We ran r2SCAN meta-GGA on Cu10InSn (C2/m, no. 12) (-2.4% (010) biaxial strain, out-of-plane dimension fixed) and found that its average nearest-neighbour interatomic distance is 2.497 Å, its minimum distance from Sn to its nearest neighbors is 2.590 Å and its distance from Sn to its farthest first-shell neighbor is 2.696 Å. We ran HSE06+D3(BJ) on AsF3 (Pna21, no. 33) (at 3 GPa) and found that its theoretical direct band gap is 6.678 eV. When PbZnSe2 (Cm, no. 8) (fixed CdZnSe2 cell) is calculated with HSE06 hybrid DFT, the wavenumber of the lowest-lying optical phonon at the Brillouin zone centre (negative if imaginary) is 39.91 cm-1. We ran HSE06 hybrid DFT on Mg4IrCu (I422, no. 97) and found that its wavenumber of the lowest-lying optical phonon at the Brillouin zone centre (negative if imaginary) is 96.03 cm-1. We ran DFT (PBEsol) on W2VC3 (Cm, no. 8) and found that its ρ(300 K) is 25.3 uOhm cm. We ran r2SCAN meta-GGA on W3Te (Pm-3n, no. 223) and found that its electronic density of states near the Fermi level (within about 0.2 eV) is 0.596 states/eV per atom. Experimentally, MgH2 (P42/mnm) at ambient pressure has a volume of 10.27 Å³/atom (diffraction). When α-MgH2 (P42/mnm, no. 136) (at 3 GPa) is calculated with r2SCAN meta-GGA, the atomic volume is 9.5 Å^3/atom. We ran optB88-vdW on Pb4CdS3Se2 (I4mm) and found that its theoretical band gap is 0.22 eV.